Calculated properties

Within PBEsol, GdTaS4 (space group C2/c) is found to have a volume per atom of 21 Å3/atom.
Within r2SCAN+D3(BJ), C2Br3N (space group Cmc21) (at p = 3 GPa) is found to have a volume per atom of 20 Å3/atom.
Within MACE-MPA-0 (machine-learned potential), Cu2InMnSe4 (space group I-42m) is found to have a volume per atom of 24 Å3/atom.
Within SG4, Zr2IrCo3Si4 (space group P-4m2) is found to have a volume per atom of 14 Å3/atom.
ScAl3B2N6 (space group P3m1) (at p = 10 GPa) was studied in PBEsol, where its volume per atom equals 9 Å3/atom.
BaGa2Se2Te2 (space group Cccm) was studied in PBEsol, where its volume per atom equals 31 Å3/atom.
Pt2ZnGe2 (space group P-3m1) was studied in HSE06, where its volume per atom equals 17 Å3/atom.
HfTi3CrC5 (space group R3m) (biaxial ε_∥ = -0.75%, (0001) plane) was studied in PET-OMat-S (machine-learned potential), where its volume per atom equals 10 Å3/atom.
SrMg2Ir4Si4 (space group I-42m) (at p = 5 GPa) was studied in r2SCAN, where its volume per atom equals 17 Å3/atom.
Experiment gives TiSe2 (P-3m1) a volume of 21.60 Å³/atom (diffraction). titanium(IV) selenide (space group Pa-3) was studied in rev-vdW-DF2, where its volume per atom equals 21 Å3/atom.
Within HSE06, MgZnSSe (space group P2/m) (at 6 GPa) is found to have a volume per atom of 17 Å3/atom.
Cr2Ir2CoNi (space group Pm) was studied in PBEsol, where its volume per atom equals 12 Å3/atom.
Within PET-MAD-S 1.6+D3(BJ) (machine-learned potential), C4H12Cl2PtS2 (space group P21/c) (at p = 0.5 GPa) is found to have a volume per atom of 11 Å3/atom.
HfZrOsCo (space group F-43m) was studied in r2SCAN+rVV10, where its volume per atom equals 17 Å3/atom.
La2Mo4O15 (space group P21/c) (biaxial ε_∥ = +1%, (001) plane) was studied in MACE-MPA-0 (machine-learned potential), where its volume per atom equals 16 Å3/atom.
Ag5Si (space group Amm2) was studied in r2SCAN, where its volume per atom equals 17 Å3/atom.
Experimentally, Sn2OF2 (C2/m) has a volume of 18.87 Å³/atom (diffraction). Sn2OF2 (space group P42/nmc) was studied in SevenNet-l3i5 (machine-learned potential), where its volume per atom equals 18 Å3/atom.
Within SevenNet-0 (machine-learned potential), AlCo5Ni4 (space group P3m1) is found to have a volume per atom of 11 Å3/atom.
W3MoN4 (space group Cm) was studied in PBEsol, where its volume per atom equals 10 Å3/atom.
InGa2NAs2 (space group P3m1) was studied in PBEsol, where its volume per atom equals 20 Å3/atom.
Within PBEsol, Mg2LuWO6 (space group C2/m) is found to have a volume per atom of 12 Å3/atom.
Within SevenNet-l3i5 (machine-learned potential), CoNi2Pb (space group P4/mmm) is found to have a volume per atom of 14 Å3/atom.
Cs2La2Bi2S (space group I4/mmm) was studied in PBEsol, where its volume per atom equals 42 Å3/atom.
LaLiCdAs2 (space group P3m1) (-0.75% biaxial strain in the (0001) plane) was studied in r2SCAN, where its volume per atom equals 24 Å3/atom.